DFT results

monoclinic MnFe7 [P2/m], under biaxial strain of +3% in the (001) plane / GGA-PBE / V/N: 11.9 Å3/atom
orthorhombic Ba3Al2Si2 [Immm], under biaxial strain of -3% in the (100) plane / r²SCAN / lattice parameter a: 4.358 Å / unit cell dimension b: 4.986 Å / unit-cell parameter c: 19.36 Å / D_calc: 4.122 g/cm³ / average nearest-neighbor distance ⟨dNN⟩: 2.939 Å / shortest Ba–neighbor distance in the first coordination shell: 3.425 Å [experiment: Ba3Al2Si2 (Immm): a = 4.204, b = 5.081, c = 19.57 Å (diffraction, on the paper's own axes)]
tetragonal EuPd2Sn2 [P4/nmm], under biaxial strain of +1.5% in the (100) plane / GGA-PBEsol / V/N: 22.2 Å3/atom
hexagonal MgBeSe2 [P63mc] / GGA-PBEsol / calculated electronic band gap: 2.50 eV